DFT results

When Sr(NO3)2 (Pa-3) is calculated with LAK, the isotropic shear modulus is 15.4 GPa, the tensile modulus (isotropic) is 40.6 GPa, the ν_iso is 0.314, the single-crystal elastic constant C11 is 48.9 GPa, the single-crystal elastic constant C12 is 30.2 GPa and the single-crystal elastic constant C13 is 30.2 GPa. When it is measured, the shear modulus is 11.5 GPa (293 K, Hill average of single-crystal elastic constants), the Young's modulus is 36 GPa (298 K, Hill average of single-crystal elastic constants), the Poisson's ratio is 0.347 (293 K, Hill average of single-crystal elastic constants), the C11 is 42.81 GPa (298 K) and the C12 is 29.21 GPa (cubic, single crystal, 293 K). When Bi₄Ge₃O₁₂ (I4̄3d, cubic) is calculated with PBE+D3, the isotropic shear modulus is 42.4 GPa, the tensile modulus (isotropic) is 101 GPa, the ν_iso is 0.195, the single-crystal elastic constant C11 is 116 GPa, the single-crystal elastic constant C12 is 25.1 GPa and the single-crystal elastic constant C13 is 25.1 GPa. As measured, it has a C11 of 115.8 GPa (single crystal, 298 K) and a C12 of 27 GPa (single crystal, 298 K). When GdAlO₃ perovskite (Pnma, orthorhombic) is calculated with BLYP, the isotropic shear modulus is 102 GPa, the tensile modulus (isotropic) is 256 GPa, the ν_iso is 0.255, the single-crystal elastic constant C11 is 260 GPa, the single-crystal elastic constant C12 is 119 GPa and the single-crystal elastic constant C13 is 100 GPa. Experiment gives GdAlO3 (Pnma) a shear modulus of 120 GPa (perovskite, isotropic aggregate). When Ti3AlC2 (P63/mmc) is calculated with revTPSS, the isotropic shear modulus is 136 GPa, the tensile modulus (isotropic) is 320 GPa, the ν_iso is 0.180, the single-crystal elastic constant C11 is 372 GPa, the single-crystal elastic constant C12 is 78.6 GPa and the single-crystal elastic constant C13 is 73.8 GPa. In the lab, Ti3AlC2 (P63/mmc) shows a shear modulus of 124 GPa (295 K, pulse-echo ultrasound), a Young's modulus of 297 GPa and a Poisson's ratio of 0.2 (295 K, pulse-echo ultrasound). When Bi₂Ga₄O₉ (Pbam, orthorhombic) is calculated with r²SCAN, the isotropic shear modulus is 57.4 GPa, the tensile modulus (isotropic) is 145 GPa, the ν_iso is 0.267, the single-crystal elastic constant C11 is 144 GPa, the single-crystal elastic constant C12 is 77.4 GPa and the single-crystal elastic constant C13 is 60.5 GPa. We ran HSE06+D3 on filled skutterudite PrFe₄P₁₂ and found that its isotropic shear modulus is 144 GPa, its tensile modulus (isotropic) is 343 GPa, its ν_iso is 0.194, its single-crystal elastic constant C11 is 393 GPa, its single-crystal elastic constant C12 is 84.4 GPa and its single-crystal elastic constant C13 is 84.4 GPa. When inverse spinel Fe₂TiO₄ (Imma, orthorhombic) is calculated with vdW-DF3-opt2, the isotropic shear modulus is 44.8 GPa, the tensile modulus (isotropic) is 124 GPa and the ν_iso is 0.379. When jadarite (NaLiHSiB₃O₈) is calculated with PBE0, the isotropic shear modulus is 37.4 GPa, the tensile modulus (isotropic) is 91.8 GPa, the ν_iso is 0.226, the single-crystal elastic constant C11 is 124 GPa, the single-crystal elastic constant C12 is 25.6 GPa and the single-crystal elastic constant C13 is 9.6 GPa. When FeAl (Pm-3m) is calculated with r2SCAN+rVV10, the isotropic shear modulus is 62.8 GPa, the tensile modulus (isotropic) is 159 GPa, the ν_iso is 0.261, the single-crystal elastic constant C11 is 116 GPa, the single-crystal elastic constant C12 is 96.2 GPa and the single-crystal elastic constant C13 is 88.1 GPa. In experiments on FeAl (Pm-3m), the Young's modulus is 260 GPa. When wurtzite CdS (P6₃mc, hexagonal) is calculated with PBE+D3, the isotropic shear modulus is 15.7 GPa, the tensile modulus (isotropic) is 43.2 GPa, the ν_iso is 0.377, the single-crystal elastic constant C11 is 80.8 GPa, the single-crystal elastic constant C12 is 51.0 GPa and the single-crystal elastic constant C13 is 43.6 GPa. As measured, CdS (P63mc) has a shear modulus of 15 GPa, a Young's modulus of 42 GPa (hexagonal, polycrystal, 293 K), a Poisson's ratio of 0.364 (isotropic average of measured elastic constants), a C11 of 84.31 GPa (B4 (α-ZnS type), 300 K), a C12 of 52.12 GPa (hexagonal, single crystal) and a C13 of 45.67 GPa (hexagonal, single crystal, 298 K). When layered perovskite Sr₂RuO₄ (I4/mmm, tetragonal) is calculated with revPBE, the isotropic shear modulus is 62.5 GPa, the tensile modulus (isotropic) is 160 GPa, the ν_iso is 0.281, the single-crystal elastic constant C11 is 227 GPa, the single-crystal elastic constant C12 is 77.5 GPa and the single-crystal elastic constant C13 is 71.8 GPa. Experiment gives it a shear modulus of 66.79 GPa (single crystal, 295 K), a C11 of 232 GPa (single crystal, 300 K, resonant ultrasound spectroscopy), a C12 of 128 GPa (single crystal, 4 K, pulse-echo ultrasound) and a C13 of 71 GPa (300 K, resonant ultrasound spectroscopy). When hcp Ru (P63/mmc) is calculated with LAK, the isotropic shear modulus is 183 GPa, the tensile modulus (isotropic) is 455 GPa, the ν_iso is 0.241, the single-crystal elastic constant C11 is 531 GPa, the single-crystal elastic constant C12 is 170 GPa and the single-crystal elastic constant C13 is 158 GPa. In experiments on it, the shear modulus is 172.7 GPa, the Young's modulus is 414 GPa (hcp, 293 K, static), the Poisson's ratio is 0.25 (hcp), the C11 is 562.6 GPa (hcp, single crystal, 298 K, adiabatic), the C12 is 187.3 GPa (hcp, single crystal, 173 K) and the C13 is 168.2 GPa (hcp, single crystal, 298 K, adiabatic). We ran HSE06 on Mn₅Si₃O₁₂ (Ia3̄d, cubic) and found that its isotropic shear modulus is 60.3 GPa, its tensile modulus (isotropic) is 159 GPa and its ν_iso is 0.321. When rutile MnF₂ (P4₂/mnm, tetragonal) is calculated with AM05, the isotropic shear modulus is 28.1 GPa, the tensile modulus (isotropic) is 76.1 GPa, the ν_iso is 0.355, the single-crystal elastic constant C11 is 101 GPa, the single-crystal elastic constant C12 is 77.8 GPa and the single-crystal elastic constant C13 is 71.7 GPa. In experiments on MnF2 (P42/mnm), the shear modulus is 30.84 GPa (rutile, 298 K, Hill average from single-crystal elastic constants, resonance), the Poisson's ratio is 0.341 (rutile, 300 K, Hill average of single-crystal constants, pulse ultrasonic), the C11 is 101.9 GPa (295 K, average of earlier room-temperature measurements), the C12 is 79.5 GPa (rutile, single crystal, 300 K, ultrasonic velocity) and the C13 is 71 GPa (rutile, single crystal, resonance frequency). We ran revPBE on Ca₅(PO₄)₃F (P6₃/m, hexagonal) and found that its isotropic shear modulus is 35.9 GPa, its tensile modulus (isotropic) is 92.0 GPa, its ν_iso is 0.281, its single-crystal elastic constant C11 is 110 GPa, its single-crystal elastic constant C12 is 27.7 GPa and its single-crystal elastic constant C13 is 57.3 GPa. When it is measured, the shear modulus is 46.6 GPa (fluorapatite), the Young's modulus is 120 GPa (fluorapatite, mineral, ultrasonic), the Poisson's ratio is 0.27 (fluorapatite, isotropic polycrystal average), the C11 is 139 GPa (apatite), the C12 is 44.5 GPa (fluorapatite, sonic velocity) and the C13 is 56 GPa (fluorapatite, 298 K). We ran GGA-PBE on blue gold (AuIn₂) and found that its isotropic shear modulus is 18.2 GPa, its tensile modulus (isotropic) is 49.2 GPa, its ν_iso is 0.349, its single-crystal elastic constant C11 is 76.7 GPa, its single-crystal elastic constant C12 is 43.4 GPa and its single-crystal elastic constant C13 is 43.4 GPa.